AsPO5 [P2_12_12_1]
functional: DFT (r2SCAN)
volume: 11.3 Å³/atom
experiment: volume = 11.14 Å³/atom (diffraction)

CdMnTe2 [R3m]
functional: r2SCANh
volume: 33.5 Å³/atom

Ta5GaB2 [I4/mcm]
functional: DFT (r2SCAN)
volume: 14.3 Å³/atom

LiSi3P3 [Pmc21]
functional: DFT (r2SCAN)
volume: 19.5 Å³/atom

Zn2Fe2OTe3 [P-4m2]
functional: DFT (r2SCAN)
volume: 22.9 Å³/atom

Fe5Ni4 [I4/mmm]
functional: DFT (r2SCAN)
volume: 11.3 Å³/atom

GdFeSb3 [Pbcm]
functional: DFT (r2SCAN)
volume: 24.1 Å³/atom
experiment: volume = 23.07 Å³/atom (298 K, diffraction)

Cs2Al2O(PO4)2 [P-1]
functional: DFT (r2SCAN)
volume: 16.7 Å³/atom